According to PET-OMat-S (machine-learned potential), YZrNi4Al2 in P-6m2 has an elastic stiffness constant C44 of 46.42 GPa, a Hill-averaged Poisson ratio of 0.307, an isotropic aggregate V_P of 5.449 km s⁻¹, a polycrystalline transverse sound velocity of 2.877 km s⁻¹ and a Debye temperature from elastic wave velocities of 383.9 K. At the r²SCAN level, hexagonal tin zinc nitride (Sn2ZnN) in P6_3/mmc (at the lattice parameters of Ti2ZnN) shows a DOS within ~0.2 eV of E_F of 0.298 states/eV per atom. At the PBEsol level, 2H-silicon carbide in P6_3mc shows an ε(0) of 10.6. Experimentally, SiC (phase not stated) has a static permittivity of 10 (labelled high frequency). According to r²SCAN+SOC, hexagonal indium tantalum aluminum boride (In2TaAlB8) in P6/mmm has a DOS within ~0.4 eV of E_F of 0.251 states/eV per atom. At the LDA level, rhombohedral titanium tantalum carbide (Ti3TaC2) in R-3m shows a DOS within ~0.4 eV of E_F of 0.645 states/eV per atom. According to PBEsol+D3(BJ), monoclinic ordered Mg0.25Hg0.75S0.25Se0.5Te0.25 in Cm (remark: doubtful: the gap is so narrow that the bands may be crossed or inverted) has a theoretical smallest direct gap of 0.095 eV. At the LDA level, trigonal Pb2SSnTe2 in P3m1 ((0001) in-plane biaxial strain of -0.8%) (remark: without LO-TO splitting) shows a top zone-centre optical mode of 182 cm^-1. According to r²SCAN, orthorhombic ordered InP0.8Sb0.2 in Imm2 (ε_biax = -3.6% in the (100) plane, all other strains zero) has an energy relative to the unstrained structure of 35.52 meV atom⁻¹ and a mean in-plane stress σ_∥ (positive = tensile) of -6.201 GPa. At the HSE06 level, tetragonal potassium silver hydride (KAgH3) in I4/mmm shows a V/N of 14.6 Å^3/atom. At the PBEsol level, tetragonal niobium zinc silicide (NbZn2Si) in P4/mmm shows a V/N of 14.3 Å^3/atom. At the B1WC level, monoclinic ordered Ge0.125Si0.875 in Pm (remark: doubtful) shows a theoretical smallest direct gap of 1.081 eV. At the HSE06 level, cubic Fe-Co-Pb compound FeCo2Pb in Fm-3m shows a net spin moment of 1.59 Bohr magnetons per atom. At the HSE06 level, tetragonal Ni-Ag-In compound NiAg2In in I4/mmm (at the lattice parameters of AuAg2In) (remark: doubtful) shows a lowest zone-center optical phonon frequency (negative if imaginary) of -133.2 cm^-1. At the HSEsol level, hexagonal Y-Ru-Al compound YRuAl in P-62m shows a V/N of 18.3 Å^3/atom. According to PBEsol, Bi4As2TeSe3 in Cm has a B_0 of 36 GPa. At the MACE-MPA-0 (machine-learned potential) level, ScPtPdIn in F-43m (remark: without LO-TO splitting) shows a top zone-centre optical mode of 186 cm^-1. According to optB88-vdW, tetragonal Ti-Ir-Ag compound Ti4IrAg in P4/mmm has a theoretical VBM–CBM gap of 0.00 eV. According to r²SCAN, monoclinic O7Si2VZr in C2 has a largest atomic spin magnetic moment of 2.388 μB. At the GFN1-xTB (tight binding) level, Si3C in C2/m (+1.5% biaxial strain in the (001) plane) shows a V/N of 16.5 Å^3/atom. According to r²SCAN, LiO in P42/mnm (remark: without LO-TO splitting) has a top zone-centre optical mode of 876 cm^-1. Experimentally, LiO (P63/mmc) has a highest zone-centre phonon of 788 cm⁻¹ (powder, Raman). At the r²SCAN level, InZr2Ti in P4/mmm shows a bulk resistivity at room temperature of 51.4 μΩ·cm. At the r²SCAN level, Mn4BC in I422 shows a formation energy from the elements of 0.15 eV atom⁻¹. At the PBEsol level, Mg2B in P-3m1 shows a DOS within ~0.2 eV of E_F of 0.317 states/eV per atom, a polycrystalline shear modulus in the Voigt-Reuss-Hill approximation of 39.70 GPa, an E_Hill of 99.24 GPa, an elastic stiffness constant C11 of 180.4 GPa, an elastic stiffness constant C12 of 30.50 GPa and an elastic stiffness constant C13 of 23.73 GPa. According to HSE06, rhombohedral silver iridium sulfide (AgIrS2) in R-3m (at the lattice parameters of AuIrS2) has a theoretical VBM–CBM gap of 1.96 eV. According to HSE06, trigonal GePbSi4 in P3m1 has a B_0 of 73 GPa. At the HSE06 level, trigonal strontium gallium silicide (SrGa2Si2) in P-3m1 shows a theoretical VBM–CBM gap of 0.00 eV. According to HSE03, trigonal Cu-Sn compound Cu2Sn3 in P-3m1 has a DOS within ~0.2 eV of E_F of 0.392 states/eV per atom. According to HSEsol, Co3Ir3Ni2Si4 in I-42m has a V/N of 12.7 Å^3/atom. At the PBEsol level, tetragonal Ta-Au-Al compound Ta2AuAl in I4/mmm shows a V/N of 16.5 Å^3/atom. According to r²SCAN, tetragonal V-Mn-Ga compound VMn2Ga in I4/mmm (remark: doubtful) has a lattice parameter a of 4.276 angstrom, a length of lattice vector c of 6.061 angstrom, a density ρ of 6.908 g/cm³, a mean distance to the closest neighbouring atom of 2.620 angstrom and a mean separation ⟨d⟩ between gallium and its 8 closest neighbors of 2.621 angstrom. At the DD-r²SCANH level, tetragonal Al2Se4Te in I4/m ((001) in-plane biaxial strain of -1%) shows a theoretical smallest direct gap of 2.706 eV. According to MACE-MPA-0 (machine-learned potential), orthorhombic manganese palladium platinum oxide (MnPd2PtO6) in Cmmm ((001) in-plane biaxial strain of -0.75%) (remark: without LO-TO splitting) has a top zone-centre optical mode of 624 cm^-1.